Calculated properties

| crystal | space group | system | expt. | theory | remark | result |
|---|---|---|---|---|---|---|
| MnFe3B4 | C2/c | - | - | MACE-MPA-0 (machine-learned potential) | - | isotropic shear modulus μ (Hill approximation) 176.8 GPa; Young's modulus E in the Hill approximation 418.1 GPa; maximum zone-centre vibrational frequency of the computational cell 724.0 1/cm; relative energy E_rel (reference: Pmm2 ordering) 6.980 meV atom⁻¹; Poisson's ratio (Hill) 0.183; polycrystalline longitudinal sound velocity 8.011 km s⁻¹ |
| chalcopyrite CuGaSe2 | - | -1.6% isotropic strain within the (110) plane | unstrained CuGaSe2 (I-42d): band gap = 1.68 eV (bulk) | SCAN | - | calculated VBM–CBM gap 0.52 eV |
| C6H8O4 | P1 | pressurized to 2 GPa | - | rVV10 | doubtful | electron effective mass m* 2.32 mₑ |
| Cs2MgPb | Cmcm | - | - | B3LYP | - | calculated minimum direct energy gap 0.856 eV |
| In3AlP3As | P3m1 | -2.25% isotropic strain within the (0001) plane | - | r2SCAN | - | harmonic average of the effective mass of holes over crystal directions 0.226 mₑ; energy difference ΔE with respect to the unstrained lattice 12.47 meV atom⁻¹; mean in-plane stress σ_∥ (positive = tensile) -3.636 GPa |
| C5N4 | R3c | +2.25% shear strain between [1-100] and [11-20] | - | mBJ | doubtful | harmonic average of the effective mass of holes over crystal directions 3.229 mₑ |
| HfAuCuIn | F-43m | with the lattice vectors of HfPdCuIn | - | LDA | - | calculated VBM–CBM gap 0.00 eV |
| Na2VS2F | C2/m | at 8 GPa | - | PBEsol | - | largest F–ligand distance in the first coordination shell 2.247 Å; (V − V_0)/V_0 -11.65 % |
| TiGe2 | P6_222 | - | TiGe2 (Fddd): band gap = 0 eV (metallic, no gap) | r2SCAN | - | calculated VBM–CBM gap 0.00 eV |
| SnF4 | C2/c | at 1 GPa | - | HSE06+D3 | - | largest Sn–ligand distance in the first coordination shell 2.109 Å; (V − V_0)/V_0 -2.740 % |
| Ti8W | I4/mmm | - | - | PET-OMAD-S (machine-learned potential) | without LO-TO splitting | top zone-centre optical mode 237 1/cm |
| R-phase NiTi | P-3 | +0.5% uniaxial strain parallel to [0001] | unstrained NiTi (P-3): volume = 13.66 Å³/atom (diffraction) | PBEsol | - | volume per atom 13.1 Å³/atom |